First-principles data

SCAN predicts that Mn$_{2}$Ta$_{2}$O$_{7}$ (space group Fd$\bar{3}$m) (remark: not the ground state) has a total magnetic moment per atom of 0.9 Bohr magnetons per atom. PBEsol predicts that MnCoPd$_{3}$Ni$_{3}$ (space group P$\bar{4}$m2) (remark: not the ground state) has a total magnetic moment per atom of 0.0 Bohr magnetons per atom. PBE predicts that Ti8V2CuSn6 (space group P-31m) has a total magnetic moment per atom of 0.1 Bohr magnetons per atom. mBJ predicts that MnSb$_{2}$F$_{12}$ (space group P$\bar{1}$) has a total magnetic moment per atom of 0.3 Bohr magnetons per atom. PBEsol predicts that Li$_{2}$MnF$_{6}$ (space group P$\bar{3}$m1) (biaxially strained by +1% in the (0001) plane) has a total magnetic moment per atom of 0.3 Bohr magnetons per atom. HSEsol predicts that Bi$_{2}$AlFeO$_{6}$ (space group R3) ([0001] axis strained uniaxially by +3%) (remark: not the ground state) has a total magnetic moment per atom of 0.5 Bohr magnetons per atom. revPBE gives FeSi (space group P2$_{1}$3) (in the OsSi lattice) a total magnetic moment per atom of 0.5 Bohr magnetons per atom. Measurements on unstrained FeSi (phase not stated) find a saturation moment per atom of 0.1 μB (5 K, disordered alloy, per Fe atom, magnetisation measurements). BLYP predicts that VMn2Tl (space group Fm-3m) (remark: doubtful) has a total magnetic moment per atom of 1.1 Bohr magnetons per atom. LDA predicts that PtMnSb (space group F$\bar{4}$3m) has a total magnetic moment per atom of 1.3 Bohr magnetons per atom. Experiment gives it a saturation moment per atom of 1.38 μB. PBE predicts that Sc2CoNiO6 (space group P4mm) has a total magnetic moment per atom of 0.1 Bohr magnetons per atom. PBEsol gives Mn3Co3Sn2 (space group P4mm) (remark: not the ground state) a total magnetic moment per atom of 1.3 Bohr magnetons per atom. PBEsol gives Co$_{3}$RuSi$_{4}$ (space group R3) a total magnetic moment per atom of 0.1 Bohr magnetons per atom. PBEsol predicts that Co5Pd2 (space group C2/m) (+1.5% biaxial strain in the (100) plane) has a total magnetic moment per atom of 1.3 Bohr magnetons per atom. PBE+U predicts that TiVO$_{4}$ (space group I$\bar{4}$m2) has a total magnetic moment per atom of 0.2 Bohr magnetons per atom. PBE+U predicts that CsNb2VO8 (space group P-3) has a total magnetic moment per atom of 0.0 Bohr magnetons per atom. WC predicts that Ca2ZrRuO6 (space group C2/m) has a total magnetic moment per atom of 0.2 Bohr magnetons per atom.